Crystal & Symmetry & Case & Theory & Remark & Result & measured \\
\hline
Al$_{2}$GaSb$_{3}$ & No. 146 & - & rev-vdW-DF2 & doubtful: it includes the strain energy of another functional's geometry & ΔH$_{f}$ -0.14 eV/atom & - \\
AgPd$_{3}$ & No. 12 & - & GGA-PBEsol & - & average DOS within approximately ±0.4 eV of the Fermi level 1.304 states/eV per atom; highest Gamma-point phonon wavenumber of the calculated cell 224.5 1/cm & - \\
In$_{3}$S$_{2}$ & No. 166 & - & HSE & - & ΔH$_{f}$ -0.41 eV/atom & - \\
Al$_{5}$AsPSb$_{3}$ & No. 160 & - & r²SCAN & without LO-TO splitting & maximum zone-center phonon frequency (no LO-TO splitting) 428 1/cm & - \\
monoclinic NbTiGeSi$_3$ & C2 & - & r²SCAN & - & average volume per atom 14.7 Å3/atom & - \\
AlSiY & No. 189 & - & SG4 & - & average DOS within approximately ±0.2 eV of the Fermi level 0.315 states/eV per atom & - \\
YZn3Co2 & Cmmm & - & r2SCAN+rVV10 & - & net spin moment 0.43 μ_B/atom & - \\
Ag$_{4}$P$_{2}$Sr & No. 166 & - & r²SCAN & - & ΔH$_{f}$ -0.34 eV/atom & - \\
CdCo$_{2}$Pt$_{8}$Zn & No. 139 & - & MVS & - & calculated band gap 0.00 eV & - \\
CuFSSr & No. 129 & - & BEEF-vdW & - & calculated E$_{g}$^dir 1.599 eV & band gap 3.1 eV \\
AsBeLi & No. 186 & - & AM05 & - & average volume per atom 13.2 Å3/atom & AsBeLi (P4/nmm): volume 14.57 Å³/atom (diffraction) \\
L10 MnPd & - & - & r²SCAN & - & average volume per atom 14.9 Å3/atom & volume 14.84 Å³/atom (diffraction) \\
BaCaGa & No. 107 & - & PET-OMAD-S (machine-learned potential) & - & elastic stiffness c44 14.27 GPa; Poisson's ratio from the Hill-averaged bulk and shear moduli 0.241; longitudinal sound speed in the polycrystalline material 3.035 km/s; v$_{t}$ (polycrystal) 1.772 km/s; θ$_{D}$ from the mean sound velocity 180.4 K & - \\
Sc2PdAg & Fm-3m & - & r²SCAN & - & lattice parameter a 6.713 Å; mass density 6.678 g/cm³; mean nearest-neighbour (NN) spacing 2.907 Å & - \\
MgCu2ZrTe4 & I-42m & - & PET-OMat-S (machine-learned potential) & without LO-TO splitting & maximum zone-center phonon frequency (no LO-TO splitting) 241 1/cm & - \\
TeZn & No. 181 & - & PET-OMAD-S (machine-learned potential) & - & average volume per atom 25.2 Å3/atom & TeZn (F-43m): volume 28.08 Å³/atom (diffraction) \\
As$_{2}$V & No. 181 & - & GGA-PBEsol & - & ΔH$_{f}$ -0.09 eV/atom & - \\
CoCu2Sn2 & P3m1 & at 16 GPa & PBEsol+DMFT & - & largest screened d-shell local moment in the paramagnetic phase 0.133 Bohr magnetons; largest unscreened (instantaneous) d-shell local moment 1.310 Bohr magnetons; m*/m$_{band}$ 1.257 & - \\
Gd$_{2}$La$_{2}$NO$_{3}$ & No. 6 & - & GGA-PBEsol & - & bulk modulus B$_{0}$ 145 GPa & - \\
AsGa$_{5}$N$_{2}$P$_{2}$ & No. 160 & - & MACE-MPA-0 (machine-learned potential) & without LO-TO splitting & maximum zone-center phonon frequency (no LO-TO splitting) 540 1/cm & - \\
Ge$_{3}$Sn & No. 160 & - & GGA-PBEsol & - & average DOS within approximately ±0.2 eV of the Fermi level 0.069 states/eV per atom; polycrystalline shear modulus in the Voigt-Reuss-Hill approximation 35.77 GPa; Young's modulus (Voigt–Reuss–Hill average) 89.06 GPa; elastic stiffness c11 109.0 GPa; elastic stiffness c12 35.66 GPa; elastic stiffness c13 28.43 GPa & - \\
Ta & Im-3m & - & HISS+SOC & - & average volume per atom 18.1 Å3/atom & volume 18.01 Å³/atom (diffraction) \\
Cr$_{2}$FeIr$_{9}$ & No. 164 & - & GGA-PBEsol & - & Poisson's ratio from the Hill-averaged bulk and shear moduli 0.225; longitudinal sound speed in the polycrystalline material 5.730 km/s; v$_{t}$ (polycrystal) 3.413 km/s; θ$_{D}$ from the mean sound velocity 473.2 K & - \\
Sr2Al3Ge & Pmm2 & - & HSE & - & lowest zone-centre optic mode frequency (negative when imaginary) 87.18 1/cm & - \\
SnPbSi2O8 & C2/m & on the lattice of SnGeSi2O8 & AM05 & - & calculated E$_{g}$^dir 2.599 eV & - \\
Al$_{2}$AsNi$_{3}$ & No. 166 & - & DFT-LDA & doubtful: the average over energy may be far from the value at the Fermi level itself, and can even change the other way & average DOS within approximately ±0.2 eV of the Fermi level 0.433 states/eV per atom & - \\
MoTaW$_{2}$ & No. 71 & P = 8 GPa & HISS & - & calculated band gap 0.00 eV & - \\
AlIn$_{3}$P$_{3}$Sb & No. 6 & uniaxially strained by -2.4% along [100] & PET-MAD-S 1.6 (machine-learned potential) & - & lowest zone-centre optic mode frequency (negative when imaginary) 49.44 1/cm & - \\
AlCo$_{2}$Si$_{2}$ & No. 164 & biaxially strained by +1% in the (0001) plane & DFT-LDA & - & average volume per atom 12.0 Å3/atom & - \\
LaTi2Si2N & I4/mmm & - & GGA-PBEsol & - & directionally averaged bare plasma frequency 3.303 eV; ω$_{p}$ (basal plane) 3.115 eV; Drude plasma energy ħω_p along the c axis 3.650 eV; direction-averaged ρλ 14.78 10⁻¹⁶ Ω m²; ab-plane ρ × λ 15.96 10⁻¹⁶ Ω m²; bulk resistivity × MFP, c direction 12.88 10⁻¹⁶ Ω m² & - \\
WC-type SZr & - & biaxially strained by -1% in the (10$\bar{1}$0) plane & r²SCAN & - & average volume per atom 17.7 Å3/atom & unstrained SZr (P4/nmm): volume 19.88 Å³/atom (diffraction) \\
CoNi$_{3}$Sc$_{6}$Zn$_{2}$ & No. 107 & +1.6% (001) biaxial strain, out-of-plane dimension fixed & MACE-MPA-0 (machine-learned potential) & without LO-TO splitting & maximum zone-center phonon frequency (no LO-TO splitting) 217 1/cm & - \\